Calculated properties

Compound & Symmetry & System & Theory & Remark & Cell volume per atom [Å^3/atom] & experimental value \\
\hline
HfNbC2 & P-6m2 & - & MACE-MPA-0 (machine-learned potential) & - & 12 & - \\
simple cubic bismuth & Pm$\bar{3}$m, #221 & - & DFT (PBEsol) & - & 33 & Bi (R-3m): volume = 35.38 Å³/atom (diffraction) \\
lanthanum titanium aluminum oxide (La$_3$TiAl$_2$O$_9$) & Cmmm, #65 & +0.8% biaxial strain parallel to (001) & DFT (PBEsol) & - & 11 & - \\
Cd$_4$SSe$_2$Te & Pm, #6 & ε_[010] = -0.75%, uniaxial & PET-MAD-S 1.6 (machine-learned potential) & - & 29 & - \\
intermetallic Cu$_3$Co & Cmmm, #65 & - & DFT-LDA & - & 11 & - \\
intermetallic MnCo & P$\bar{6}$m2, #187 & - & PET-MAD-S 1.6 (machine-learned potential) & - & 10 & - \\
Pb2HfNbO6 & No. 123 & - & DFT (PBE) & - & 14 & - \\
Cu$_2$HIO & Pnma, #62 & at 4 gigapascals & SevenNet-0 (machine-learned potential) & doubtful: it relaxed to a cell whose proportions differ from the given one's by over 8% & 16 & - \\
BrClK$_2$ & P4/mmm, #123 & - & DFT (r2SCAN) & - & 34 & - \\
cadmium mercury zinc telluride (Cd$_2$HgZnTe$_4$) & P3m1, #156 & P3m1 ordering, 20% unlike pairs & DFT (PBEsol) & - & 33 & - \\
hafnium silicate & Cmmm, #65 & - & DFT-LDA & - & 10 & HfSiO4 (I41/amd): volume = 10.73 Å³/atom (diffraction) \\
intermetallic FeCo$_3$ & Pm$\bar{3}$m, #221 & - & EAM (force field) & - & 11 & - \\
CdHgPCl & Pmm2 & -1.2% biaxial strain in the (010) plane & MACE-MPA-0 (machine-learned potential) & - & 29 & - \\
aluminum indium gallium oxide (Al$_2$InGaO$_6$) & R3, #146 & at 2 gigapascals & MACE-MPA-0+D3(BJ) (machine-learned potential) & - & 10 & - \\
BiGeSb$_3$Se$_7$ & P3m1, #156 & - & DFT-LDA & - & 25 & - \\
δ1-molybdenum mononitride & - & - & PBE+D3(BJ) & - & 10 & MoN (P63mc): volume = 10.01 Å³/atom (diffraction) \\
intermetallic Ni$_4$Zn & R$\bar{3}$m, #166 & ε_[0001] = -2.4%, uniaxial & MACE-MPA-0 (machine-learned potential) & - & 11 & - \\
cubic perovskite strontium titanate & - & - & rigid-ion Morse (force field) & - & 12 & volume = 11.91 Å³/atom (diffraction) \\
barium calcium vanadium oxide (Ba$_2$CaV$_3$O$_9$) & C2/m, #12 & - & PBE+U & - & 14 & - \\
GePtRuSi & Pm, #6 & - & DFT (PBE) & - & 15 & - \\
CrMoN2 & P63/mmc & - & MACE-MPA-0 (machine-learned potential) & - & 9 & - \\
intermetallic YScAuGa & P$\bar{4}$2m, #111 & - & DFT (PBEsol) & - & 21 & - \\
lead chloride & Fm$\bar{3}$m, #225 & ε_[110] = +3%, uniaxial & MACE-MPA-0 (machine-learned potential) & - & 30 & unstrained PbCl2 (Pnma): volume = 25.91 Å³/atom (diffraction) \\
SnWS4 & P2/m & - & DFT-LDA & - & 20 & - \\